Computed values

* monoclinic PbCu12Zn6Ge5S24 (C2, No. 5): r2SCANh V/N 18.9 Å³/atom
* orthorhombic Cs2AgVTe4 (Fddd, No. 70): r2SCAN+rVV10 V/N 38.7 Å³/atom
* tetragonal RbNaNi2Ir2AlSi3 (P4mm, No. 99): r2SCAN+rVV10 V/N 18.1 Å³/atom
* tetragonal rubidium niobate (RbNbO3) (P42/m, No. 84): r2SCAN meta-GGA V/N 17.2 Å³/atom; vs experiment: RbNbO3 (P-1): volume = 17.24 Å³/atom (diffraction)
* orthorhombic VSiAs (Pnma, No. 62): DFT (PBEsol) V/N 14.0 Å³/atom
* rhombohedral SrCdHf2O6 (R-3, No. 148): r2SCAN meta-GGA V/N 13.9 Å³/atom
* tetragonal Fe4Ga (I4/m, No. 87): r2SCAN meta-GGA V/N 12.2 Å³/atom
* triclinic Ni37Os2O40 (P1, No. 1): r2SCAN+U V/N 9.3 Å³/atom
* orthorhombic Ga8Ge (Fmmm, No. 69): r2SCAN meta-GGA V/N 18.1 Å³/atom
* trigonal Ca5Bi2Mg2TeI6 (P3m1, No. 156): HSE06 hybrid DFT V/N 39.7 Å³/atom
* trigonal Cs2Ge2Si2O9 (P-3, No. 147): r2SCAN meta-GGA V/N 19.0 Å³/atom
* NaNb6Ge6Sb6 (I4/mmm): r2SCAN+rVV10 V/N 19.9 Å³/atom